Simulation summary

PBEsol gives MgRuAl in Pmmm a volume of 18.1 Å³/atom.
PBEsol gives Fe2Co in P-3m1 (biaxial ε_∥ = +3%, (0001) plane) a volume of 11.5 Å³/atom.
r2SCAN predicts that CaPdAu4 in Amm2 has a volume of 20.1 Å³/atom.
HSE12s gives Hf2ZrCN2 in P3m1 (uniaxial [11-20] strain of -1.5%) a volume of 11.9 Å³/atom.
r2SCAN gives InAl4AsSb4 in R3m a volume of 29.2 Å³/atom.
rSCAN gives TiAlGe in P-62m a volume of 15.8 Å³/atom.
optB86b-vdW predicts that LaCu2Ga3 in P6/mmm has a volume of 17.3 Å³/atom.
r2SCAN+D4 gives BeZnCd2S4 in P-42m a volume of 20.5 Å³/atom.
r2SCAN gives MgZr2Zn in P4/mmm a volume of 19.9 Å³/atom.
In the lab, unstrained SiC (F-43m) shows a volume of 10.35 Å³/atom (diffraction). LAK predicts that 3C-SiC in F-43m (+1.5% biaxial strain in the (111) plane) has a volume of 10.7 Å³/atom.
MACE-MPA-0+D3(BJ) (machine-learned potential) gives AsSeCl in P2_1/m a volume of 25.4 Å³/atom.
PBEsol+U+SOC predicts that Zn2PbO4 in Fd-3m has a volume of 12.2 Å³/atom.
r2SCAN gives Mn4Fe2GeSi in P-4m2 (at 4 GPa) (remark: doubtful) a volume of 11.5 Å³/atom.
HISS gives La7In in Fm-3m (uniaxial [110] strain of +1.5%) a volume of 36.5 Å³/atom.
PBEsol gives Cd4ZnSeTe4 in I-4m2 a volume of 31.6 Å³/atom.
r2SCAN gives V3Mo3Al2C4 in P-3m1 a volume of 11.7 Å³/atom.
MACE-MPA-0 (machine-learned potential) predicts that BaSrSb2O4Cl2 in Amm2 has a volume of 20.8 Å³/atom.
HSE06 predicts that BaPdLiIn in R3m has a volume of 28.0 Å³/atom.
PET-OMat-S (machine-learned potential) predicts that MgMoRh2 in P4/mmm has a volume of 15.0 Å³/atom.
PBEsol gives B5N3PAs in Imm2 (at 2 GPa) a volume of 8.2 Å³/atom.
revPBE0 predicts that InAl6P6As in R3m has a volume of 21.8 Å³/atom.
PBEsol predicts that TaNb2Sn3Se6 in P-62m has a volume of 22.9 Å³/atom.
PET-OMat-S+D3(BJ) (machine-learned potential) gives AuAlS2 in Pccm a volume of 21.6 Å³/atom.
Experimentally, Rb2PtCl6 (Fm-3m) has a volume of 26.81 Å³/atom (diffraction). HSE06 predicts that vacancy-ordered double perovskite Rb2PtCl6 in Fm-3m has a volume of 29.0 Å³/atom.
rVV10 gives Br2ICl in C2/m (remark: doubtful: it relaxed to a cell whose proportions differ from the given one's by over 8%) a volume of 32.4 Å³/atom.
GAM predicts that Al4PAs2Sb in P-42m (uniaxial [110] strain of -1.2%) has a volume of 24.4 Å³/atom.
HSE06 predicts that BeCuAgSnTe4 in I-4 has a volume of 28.6 Å³/atom.
optB86b-vdW gives WNb3C3 in R3m a volume of 12.1 Å³/atom.
Experimentally, unstrained TaC (Fm-3m) has a volume of 11.04 Å³/atom (diffraction). PET-OMAD-S (machine-learned potential) gives rock-salt tantalum carbide in Fm-3m (uniaxial [110] strain of +3%) a volume of 11.1 Å³/atom.
PBEsol gives Hf3TaCN3 in Pm-3m a volume of 11.3 Å³/atom.
SevenNet-0 (machine-learned potential) predicts that MnN in P-62m has a volume of 9.3 Å³/atom.
PBEsol gives SnPtS2Se2 in Imm2 a volume of 23.4 Å³/atom.